First-principles data

r2SCAN+rVV10 predicts that TiVNi (space group I4mm) has a formation energy per atom of -0.14 eV atom⁻¹.
r2SCAN+D3(BJ) predicts that Lu2IClBr4 (space group P1) (remark: doubtful) has a harmonic average of the effective mass of holes over crystal directions of 1.805 m_0.
DFT (r2SCAN) gives CoFeLa2O6 (space group R-3) (remark: without LO-TO splitting) a maximum zone-center phonon frequency (no LO-TO splitting) of 650 cm-1.
DFT-PBEsol predicts that CdInGaSe2Te2 (space group C2) (-1.2% uniaxial strain along [001]) (remark: doubtful) has a static dielectric constant ε_0 of 12.4.
mBJ+SOC gives SnNa2F6 (space group P-31m) a calculated minimum vertical band gap of 8.850 eV.
PET-MAD-S 1.6 (machine-learned potential) gives AuSr2P (space group Fm-3m) a G_Hill of 28.33 GPa, a Young's modulus E in the Hill approximation of 70.82 GPa, a second-order elastic constant C11 of 110.7 GPa, a second-order elastic constant C12 of 15.48 GPa, a second-order elastic constant C44 of 19.75 GPa and a Poisson's ratio (Hill) of 0.250.
revTPSS predicts that Zr2CS MAX phase (-1.5% biaxial strain in the (10-10) plane) has a density of states within about 0.2 eV of the Fermi energy of 0.204 states/eV per atom.
DFT (r2SCAN) gives Ag2Al2SSe3 (space group C2) (+1.2% uniaxial strain along [100]) a strain energy per atom of 0.460 meV per atom and a uniaxial tensile stress (negative in compression) of 0.535 GPa.
DFT (r2SCAN) predicts that HgF2 (space group Pnma) (+3% uniaxial strain along [100], other dimensions held) has a strain energy per atom of 4.768 meV per atom and a uniaxial tensile stress (negative in compression) of 3.807 GPa.
Measurements on TiB (Pnma) find a volume of 10.67 Å³/atom (diffraction). DFT-PBEsol gives Bf-TiB a cell volume per atom of 10.4 Å^3/atom.
hybrid DFT (HSE06) gives NiZr3N (space group Cmcm) a density of states within about 0.4 eV of the Fermi energy of 0.409 states/eV per atom.
DFT-PBEsol predicts that Al4Ga3InSr2Ba2 (space group I4mm) has a cell volume per atom of 26.5 Å^3/atom.
DFT-PBEsol gives AlInMn2 (space group P4/mmm) a formation energy per atom of 0.02 eV atom⁻¹.
r2SCAN+rVV10 predicts that TaAuPtNi (space group I-4m2) has a density of states within about 0.2 eV of the Fermi energy of 0.650 states/eV per atom, an avg. Fermi velocity v_F of 2.904 10⁵ m/s, a direction-averaged Drude plasma frequency of 3.494 eV, a free-carrier plasma energy in the ab plane of 3.931 eV, a bare c-axis plasma frequency ω_p,c of 2.391 eV and an orientationally averaged ρλ figure of merit of 15.27 10⁻¹⁶ Ω m².
DFT (r2SCAN) gives CdNaCs2F6 (space group Fm-3m) a lowest ω_opt(Γ) (< 0 if imaginary) of 72.92 cm-1.
optPBE-vdW predicts that NiRuTaW (space group Pmmm) (on the lattice of WMoRuNi) has a net magnetic moment μ of 0.00 μ_B/atom.
hybrid DFT (HSE06) predicts that LaSbO4 (space group Cmmm) (remark: doubtful: it includes the strain energy of another functional's geometry) has a formation energy per atom of -2.28 eV atom⁻¹.
SCAN+rVV10 gives La2O3 (space group R-3c) (remark: doubtful: it includes the strain energy of another functional's geometry) a relative total energy (P-3m1 phase taken as zero) of 58.88 meV per atom.
rev-vdW-DF2 predicts that PtAg3 (space group Pm-3m) (remark: without LO-TO splitting) has a maximum zone-center phonon frequency (no LO-TO splitting) of 179 cm-1.
hybrid DFT (HSE06) predicts that VNb2Ti (space group F-43m) has a calculated bandgap of 0.00 eV.
DFT-PBEsol gives Fe5Mn3 (space group R32) (remark: doubtful: the cell isn't fully relaxed) a cell volume per atom of 10.4 Å^3/atom.
DFT (r2SCAN) gives ZrZn2O4 (space group Imma) a m_e* of 0.36 m_0.
mTASK gives Hf3PtS3Se5 (space group P3m1) (+1% biaxial strain in the (0001) plane) a calculated minimum vertical band gap of 1.703 eV.
As measured, unstrained Al2ZnO4 (gahnite, Fd-3m) has a refractive index of 1.798 (single crystal, at 589 nm, nearly pure natural gemstone). HSE06+BSE predicts that gahnite (Al2ZnO4) (-0.75% uniaxial strain along [110]) has a n at 589 nm including e–h interaction of 1.833.
DFT (r2SCAN) predicts that RuLaSrBaO6 (space group R3) (remark: not the ground state) has a lowest ω_opt(Γ) (< 0 if imaginary) of 81.42 cm-1.
DFT-PBEsol gives Nb2Ti2C3 (space group I4/mmm) a formation energy per atom of -0.72 eV atom⁻¹.
r2SCAN-L predicts that PtIrMo6 (space group Pm-3) has a formation energy per atom of -0.07 eV atom⁻¹.
DFT (r2SCAN) gives SrGaAlTe2S2 (space group Pnc2) a m_e* of 0.37 m_0.
DFT (r2SCAN) predicts that Ba2TeO (space group P4/mmm) (remark: doubtful: the cell and its end members may not have kept one structure) has a mixing energy relative to BaO and BaTe in the Fm-3m structure of 559.7 meV per atom.
OFR2 gives AlB2P3 (space group P3m1) (-0.75% uniaxial strain along [0001]) a calculated bandgap of 0.45 eV.
MACE-MPA-0 (machine-learned potential) predicts that Co2WTa3 (space group Fmm2) (+1.5% biaxial strain in the (001) plane) has a lowest ω_opt(Γ) (< 0 if imaginary) of 75.48 cm-1.
vdW-DF2 predicts that ZrCaK2S4 (space group P2/m) has a cell volume per atom of 26.3 Å^3/atom.